Calculated properties

## In3Hg2CdSb3S3 (Cm, monoclinic)
r2SCAN+rVV10 results
volume per atom: 30 Å³/atom

## ZnBeSi2P4 (I-4, tetragonal)
LC-ωPBE results
volume per atom: 17 Å³/atom

## Ca2PtO4 (Pbam)
MACE-MPA-0 (machine-learned potential) results
volume per atom: 13 Å³/atom

## C40 chromium disilicide (P6_222, hexagonal)
LAK results
volume per atom: 12 Å³/atom
experiment: volume 12.02 Å³/atom (diffraction)

## TiGeO4 (Cmmm), at 15 GPa
r2SCAN results
volume per atom: 9 Å³/atom

## Bi2Mg3CaN6 (P1, triclinic)
PET-OMAD-S (machine-learned potential) results
volume per atom: 15 Å³/atom

## GeSn9 (R3m, rhombohedral), (0001) biaxial strain, ε = -1.5%
LDA results
volume per atom: 31 Å³/atom

## PtFeSrP2 (I-4m2, tetragonal)
MACE-MPA-0 (machine-learned potential) results
volume per atom: 18 Å³/atom